## CsKMnFe₄O₉ (Cmcm, no. 63)
r2SCANh results
average volume per atom: 13 Å³/atom

## LaMnO₄ (I4₁/a, no. 88)
PBE results
magnetic moment per atom: 0.0 μ_B/atom

## Sc₃PS₂I₂ (Immm, no. 71)
HSE06 results
calculated smallest direct band-gap energy Eg,dir: 1.35 eV

## NiBi2 (C2/m)
r2SCAN+rVV10 results
heat of formation: 0.0 eV per atom

## ordered Hf₀.₅Zr₀.₅B₂ (P6/mmm, no. 191)
r2SCAN results
heat of formation: -1.1 eV per atom

## RbCoO₂ (Ima2, no. 46)
r2SCAN+U results
magnetic moment per atom: 0.0 μ_B/atom

## YNiAs (P6₃/mmc, no. 194)
r2SCAN results
mass per unit volume: 6.80 g/cc
E_compound − E_competing phases: 47 meV per atom
cohesive energy: 5.05 eV per atom
density of states at the Fermi level: 0.44 per eV per atom

## Pd6CdAl (P4/mmm)
r2SCAN results
magnetic moment per atom: 0.0 μ_B/atom

## HfPtCu (P6̄2m, no. 189)
r2SCAN results
magnetic moment per atom: 0.0 μ_B/atom

## MnFeSi₂ (P2₁, no. 4)
r2SCAN results
average volume per atom: 11 Å³/atom

## La₃O₃TeI (P4/nmm, no. 129)
r2SCAN+rVV10 results
G: 30 GPa
Young modulus: 75 GPa

## Heusler Ni2MnSb (Fm-3m)
PBEsol results
remark: the magnetic order is undecided
highest magnetic moment on any atom: 3.43 Bohr magnetons
μ_0M_s: 0.85 T
magnitude of the spin polarization at the Fermi level: 8 %
FM stabilisation energy against the most favourable competing order: 3 meV per magnetic atom
observed: saturation moment per atom = 0.88 μB (L21, spontaneous magnetisation at 4.2 or 5 K)

## Rb₂WNF₅ (I4mm, no. 107)
HSE06 results
calculated VBM–CBM gap: 4.7 eV

## Zr₂Pd₂In (P4/mbm, no. 127)
r2SCAN results
average volume per atom: 19 Å³/atom

## gamma-Fe
r2SCAN results
average volume per atom: 12 Å³/atom
observed: volume = 11.89 Å³/atom (diffraction)

## Li₂ThO₃ (Cmmm, no. 65)
HSE06 results
calculated smallest direct band-gap energy Eg,dir: 4.99 eV

## KCr₃O₈ (C2/m, no. 12)
r2SCAN+U results
mass per unit volume: 3.02 g/cc
E_compound − E_competing phases: -27 meV per atom

## Ca₃AsN (Pm3̄m, no. 221)
diffusion Monte Carlo on cohesion (with LDA's fixed nodes) results
DMC atomization energy per atom: 3.86 eV per atom

## Sr₂Nb₅O₉ (P4/mmm, no. 123)
r2SCAN results
compression modulus: 198 GPa

## MoP2 (C2/m)
PBE results
mass per unit volume: 5.94 g/cc
E_compound − E_competing phases: 25 meV per atom
cohesive energy: 4.95 eV per atom
density of states at the Fermi level: 0.23 per eV per atom

## KSnCl₃ (Pnma, no. 62)
r2SCAN+rVV10 results
average volume per atom: 30 Å³/atom

## RbPCl₆ (R3̄m, no. 166)
r2SCAN+rVV10 results
magnetic moment per atom: 0.0 μ_B/atom

## KOH·2H₂O (P4mm, no. 99), compare: mixture
LDA results
volume V calculated within the local density approximation (LDA): 8.10 Å³/atom
LDA-calculated formation enthalpy ΔHf at 0 K: -1.432 eV per atom
observed: KOH(H2O)2 (phase not stated): formation enthalpy = -251.2 kcal/mol (298.15 K)

## MgCoGe (P4/nmm, no. 129)
r2SCAN results
mass per unit volume: 5.69 g/cc
E_compound − E_competing phases: -1 meV per atom
cohesive energy: 3.65 eV per atom
density of states at the Fermi level: 0.41 per eV per atom

## RbFeSeBr₂ (Pbcm, no. 57)
r2SCAN+rVV10 results
mass per unit volume: 3.95 g/cc
E_compound − E_competing phases: 52 meV per atom
cohesive energy: 3.36 eV per atom

## LiMnTe₂ (I4₁/amd, no. 141)
r2SCAN results
heat of formation: -0.7 eV per atom

## CaIr4Ga4 (P4/mmm)
r2SCAN results
heat of formation: -0.6 eV per atom

## BaNd₂ZnS₅ (I4/mcm, no. 140)
PBE results
remark: 4f moments left out
magnetic moment per atom: 0.0 μ_B/atom

## Ti₂MnCo (Fm3̄m, no. 225)
r2SCAN results
mass per unit volume: 6.75 g/cc
cohesive energy: 4.60 eV per atom
density of states at the Fermi level: 0.28 per eV per atom

## GeP (Fm-3m)
r2SCAN+rVV10 results
heat of formation: 0.1 eV per atom
observed: GeP (C2/m): formation enthalpy = -21 kJ/mol (298.15 K)

## Ag2TiBr6 (P-31m)
r2SCAN+rVV10 results
mass per unit volume: 5.25 g/cc
cohesive energy: 3.12 eV per atom

## PbPt₂O₆ (Pmn2₁, no. 31)
r2SCAN results
mass per unit volume: 9.94 g/cc
E_compound − E_competing phases: 42 meV per atom
cohesive energy: 4.17 eV per atom